DFT results

formula, space group, case, experiment, method, remark, result
rhombohedral NiF3, "R-3c, No. 167", -, -, PBEsol, -, largest local spin magnetic moment μ_spin 0.799 μB
CrAlH6, "R-3, No. 148", -, -, HSE03, -, largest local spin magnetic moment μ_spin 2.415 μB
AgCuF6, R-3, -, -, HSE06, -, largest local spin magnetic moment μ_spin 1.249 μB
K2FeGeTe4, "I-42m, No. 121", uniaxial strain ∥ [001]: -0.5%, -, r2SCAN+rVV10, -, largest local spin magnetic moment μ_spin 3.495 μB; ΔE vs. the undeformed cell 0.146 meV/atom; stress along the uniaxial loading direction (positive for tension) -0.293 GPa
MnO, Cmc21, -, "MnO (Fm-3m): ordered moment = 5 μB (for Mn, neutron diffraction)", HSE06, -, largest local spin magnetic moment μ_spin 4.392 μB
NiWO4, P2/c, "+2% biaxial strain in the (001) plane, other dimensions held", "NiWO4 (P2/c): ordered moment = 2.25 μB (for Ni, by neutron diffraction, on a single crystal)", PBEsol, not the ground state, largest local spin magnetic moment μ_spin 1.551 μB; ΔE vs. the undeformed cell 9.464 meV/atom; half-trace of the in-plane stress tensor (compression negative) 6.909 GPa
FeTaO4, "I-4m2, No. 119", -, "FeTaO4 (P42/mnm): ordered moment = 2.96 μB (for Fe, 77 K)", PBEsol+SOC, -, largest local spin magnetic moment μ_spin 3.719 μB; maximum on-site orbital magnetic moment (absolute value) 0.026 μB
Eu2FeH6, "Fm-3m, No. 225", "+1% biaxial strain in (001), no Poisson relaxation", -, PBEsol+SOC, -, largest local spin magnetic moment μ_spin 6.513 μB; maximum on-site orbital magnetic moment (absolute value) 0.381 μB
MnPtF6, "R-3, No. 148", -, -, LDA+U, -, largest local spin magnetic moment μ_spin 4.588 μB
NiZrO3, "R-3, No. 148", "biaxial ε_∥ = +1.5%, (10-10) plane", -, PBEsol, -, largest local spin magnetic moment μ_spin 1.562 μB; ΔE vs. the undeformed cell 3.296 meV/atom; half-trace of the in-plane stress tensor (compression negative) 3.168 GPa
CoSiSO2, "Pmc21, No. 26", under 4 GPa, -, rVV10, -, largest local spin magnetic moment μ_spin 0.928 μB
Mn2CdZnO4, "I-42m, No. 121", -, -, HSE06, not the ground state, largest local spin magnetic moment μ_spin 4.282 μB
Mn2F3I, "Cm, No. 8", -, -, r2SCAN+rVV10, not the ground state, largest local spin magnetic moment μ_spin 4.215 μB
YCrF6, "Fm-3m, No. 225", lattice parameters set to YTiF6 values, -, PBEsol, -, largest local spin magnetic moment μ_spin 2.520 μB
LiMnCl6, C2/m, -, -, rVV10, -, largest local spin magnetic moment μ_spin 2.695 μB
NaOsO3, R-3c, -, "NaOsO3 (perovskite, Pnma): ordered moment = 1 μB (for Os)", r²SCAN, -, largest local spin magnetic moment μ_spin 1.200 μB
CaV2O4, "Fd-3m, No. 227", -, "CaV2O4 (antiferromagnetic low-temperature phase, P21/c): ordered moment = 1.06 μB (for V, neutron powder diffraction)", r²SCAN, -, largest local spin magnetic moment μ_spin 1.667 μB
LiSrCuF6, "P312, No. 149", -, -, r²SCAN, -, largest local spin magnetic moment μ_spin 1.238 μB
Ba2IrZnO6, "Fm-3m, No. 225", under 12 GPa, -, HSE06, not the ground state, largest local spin magnetic moment μ_spin 1.369 μB
BaFeAsO6, "P312, No. 149", lattice parameters set to BaRuAsO6 values, -, PBEsol+U, -, largest local spin magnetic moment μ_spin 3.019 μB
Tl2MnSnTe4, "I-42m, No. 121", -, -, TASK, -, largest local spin magnetic moment μ_spin 4.518 μB
CaMnF6, "R-3m, No. 166", -, -, PBEsol+SOC, -, largest local spin magnetic moment μ_spin 2.678 μB; maximum on-site orbital magnetic moment (absolute value) 0.021 μB
Rb2LiMoF6, "Fm-3m, No. 225", lattice parameters set to K2LiMoF6 values, -, HSE06, -, largest local spin magnetic moment μ_spin 1.969 μB
LiFeF6, "R-3, No. 148", lattice parameters set to LiOsF6 values, -, rVV10+U, -, largest local spin magnetic moment μ_spin 2.650 μB
α-O, "C2/m, No. 12", -, -, HSE06+D3(BJ), -, largest local spin magnetic moment μ_spin 0.645 μB
NiCrF6, "R-3, No. 148", lattice parameters set to NiMoF6 values, -, r2SCAN+rVV10, -, largest local spin magnetic moment μ_spin 1.824 μB
CuSeO3, "P-1, No. 2", lattice parameters set to AgSeO3 values, "unstrained CuSeO3 (monoclinic, P21/c): ordered moment = 0.46 μB (for Cu, 1.5 K, neutron diffraction)", BEEF-vdW, doubtful: it relaxed to a cell whose proportions differ from the given one's by over 8%, largest local spin magnetic moment μ_spin 0.539 μB
Mg2V2IBr7, "Cm, No. 8", -, -, vdW-DF-cx, not the ground state, largest local spin magnetic moment μ_spin 2.615 μB
CuGeF6, "P-1, No. 2", "biaxial ε_∥ = -1.5%, (001) plane", -, HSE06, -, largest local spin magnetic moment μ_spin 0.869 μB
VWSe2Te2, "P3m1, No. 156", -, -, SCAN, -, largest local spin magnetic moment μ_spin 1.174 μB
rhombohedral double perovskite La2MnNiO6, -, -, "La2MnNiO6 (double perovskite): ordered moment = 3 μB (ceramic, for Mn, neutron diffraction)", HISS, -, largest local spin magnetic moment μ_spin 2.829 μB
CoInO4, "P21/c, No. 14", -, -, HSE06, -, largest local spin magnetic moment μ_spin 0.749 μB